We ran HSE on SrPt2CuSi2 in P-3m1, trigonal and found that its electronic DOS in a window of about ±0.4 eV centered on the Fermi energy is 0.263 states/eV per atom.
We ran GGA-PBEsol on Co2PtNi2 in R-3m, rhombohedral and found that its transverse elastic wave velocity in the polycrystal is 3.081 km s⁻¹ and its Debye temperature Θ_D from the average sound velocity is 451.3 K.
We ran GGA-PBEsol on a (110) surface slab of Co2ZnSi (around 11 Å in thickness, indices relative to the ordered structure's axes, outermost Co exchanged for Fe) and found that its electronic DOS in a window of about ±0.2 eV centered on the Fermi energy is 0.891 states/eV per atom, its electron spin polarization in an energy window around E_F is -42.71 % and its maximum site-projected spin moment is 1.704 μ_B.
We ran r²SCAN on the neutral point defect Al_{P} in Ga3Al3N4P2 in P-4m2, tetragonal (48-atom simulation cell) (remark: doubtful: the moment doesn't fit the electron count, so bands are partly filled on this k-mesh) and found that its total magnetization of the cell is 0.667 μ_B and its maximum site-projected spin moment is 0.118 μ_B.
We ran TASK on WMo2Te6 in P-6m2, hexagonal and found that its computed widest band gap in the vicinity of the Fermi level is 1.014 eV and its computed HOMO-LUMO gap is 1.014 eV.
We ran DD-RSH-CAM on Re substituting for Nb in GdNbO4 in C2/c (12.5% Re) (remark: doubtful) and found that its computed widest band gap in the vicinity of the Fermi level is 3.619 eV. Experimentally, undoped GdNbO4 (monoclinic fergusonite, C2/c) has a band gap of 4.93 eV (powder, UV-vis diffuse reflectance).
We ran r²SCAN on the Sr2CoOsO6(100) surface in I4/m, tetragonal (5.5 Å thick layer) and found that its maximum site-projected spin moment is 2.659 μ_B.
When a sheet of CdI2 is calculated with HSE, the EA is 3.56 eV.
When the neutral point defect V_{Pt} (site 1 of 3) in Sr2Pt4AlSi3 in P-4m2, tetragonal (30-site supercell, all Δμ = 0 relative to the elemental phases) is calculated with HSE (remark: doubtful: it includes the strain energy of another functional's geometry), the energy of formation is 2.02 eV.
We ran HSE on the point defect Sn_{Bi} in La5Cu2Bi in I4/mcm, tetragonal (1 out of 4) and found that its electronic DOS in a window of about ±0.4 eV centered on the Fermi energy is 0.897 states/eV per atom.
When PtCoMn4 in P2_1/m, monoclinic is calculated with PET-OMat-S (machine-learned potential), the Voigt–Reuss–Hill shear modulus is 71.64 GPa, the Hill Young's modulus E_H is 175.6 GPa, the max. Γ phonon freq. (computed cell) is 250.0 cm^-1, the Poisson's ratio from the Hill-averaged bulk and shear moduli is 0.226, the longitudinal acoustic velocity (polycrystalline average) is 4.393 km s⁻¹ and the transverse elastic wave velocity in the polycrystal is 2.615 km s⁻¹.
When the point defect In_{Ge} in ordered RuGe0.25Si0.75 in P4/mmm, tetragonal (1 out of 4) is calculated with r²SCAN (remark: doubtful), the substitution energy E_sub is 0.83 eV.
We ran DFT-LDA on Al substituting for Zn in Zn2MnPN4 in Fmm2 (1 in 8) (remark: doubtful: it includes the strain energy of another functional's geometry) and found that its substitution energy E_sub is -2.49 eV.
When a neutral N vacancy in c-Zr3N4 in I-43d (28-atom cell) is calculated with GGA-PBEsol, the computed widest band gap in the vicinity of the Fermi level is 0.352 eV and the computed HOMO-LUMO gap is 0.000 eV. Measurements on undoped Zr3N4 (cubic (c-Zr3N4), I-43d) find a band gap of 1.6 eV.
When the Ni6Ge2Si(10-10) surface in P-62m, hexagonal (5.6 Å thick layer) is calculated with HSE (remark: doubtful: it includes the strain energy of another functional's geometry), the surface energy γ is 1.90 J m-2.
When the point defect Y_{La} (site 1 of 2) in La6Sb5Se in C2/m, monoclinic (1 out of 18) is calculated with r²SCAN, the electronic DOS in a window of about ±0.4 eV centered on the Fermi energy is 0.239 states/eV per atom.
When the Ba2CoB2O6(100) surface in C2/m, monoclinic (8.3 Å thick layer) is calculated with HSE (remark: not the ground state), the average nearest-neighbour interatomic distance is 1.683 angstrom, the distance between the top and bottom atomic planes of the slab is 8.017 angstrom and the shortest nearest-neighbor distance is 1.345 angstrom.
When the point defect Cu_{Nb} in Nb4O5 in P4_2/nmc, tetragonal (1 out of 16) is calculated with HSE03, the electronic DOS in a window of about ±0.4 eV centered on the Fermi energy is 0.214 states/eV per atom.
When the point defect N_{O} (3-fold site) in CaH2PbO2Br2 in Cm, monoclinic (1 out of 8) is calculated with GGA-PBEsol, the total magnetization of the cell is 1 μ_B.
When AsS2 in P21 is calculated with r²SCAN-L (remark: doubtful: it includes the strain energy of another functional's geometry), the formation enthalpy is -0.14 eV atom⁻¹.
We ran r²SCAN+rVV10 on the point defect Ir_{Co} in V6RhCo in Pm-3, cubic (1 out of 4) and found that its substitution energy E_sub is -1.58 eV.
We ran HSE12 on a (100) surface slab of V4Rh5 (thickness ≈ 8 Å, indexed as {110} in the underlying cubic cell, Ru substituted for the outermost Rh) and found that its electronic DOS in a window of about ±0.2 eV centered on the Fermi energy is 0.462 states/eV per atom.
We ran r²SCAN+SOC on Mo substituting for Hf (next to 3 C and 3 N) in Hf2ZrC2N in P3m1 (1 in 8) and found that its substitution energy E_sub is 3.10 eV.
We ran GGA-PBEsol on the point defect B_{N} in ZrMo2N3 in P6_3/mcm, hexagonal (x_B = 5.56%) and found that its electronic DOS in a window of about ±0.4 eV centered on the Fermi energy is 0.409 states/eV per atom.